Calculated properties

We ran DFT-r2SCAN on BeAg2SnTe3S (#1) and found that its formation energy is -0.30 eV per atom.
When chalcopyrite CuAlTe2 is calculated with TASK, the calculated energy gap is 2.36 eV. As measured, CuAlTe2 (I-42d) has a band gap of 2.18 eV (single crystal, 80 K, absorption edge from transmission and reflection).
We ran SevenNet-0+D3(BJ) (machine-learned potential) on InGaB2As4 (P1) (+1.5% biaxial strain in the (001) plane, other dimensions held) and found that its strain energy is 4.563 meV per atom and its mean in-plane normal stress in the tension-positive convention is 2.509 GPa.
We ran LDA+SOC on NaNbS2 (#187) and found that its average electron effective mass is 0.51 m₀.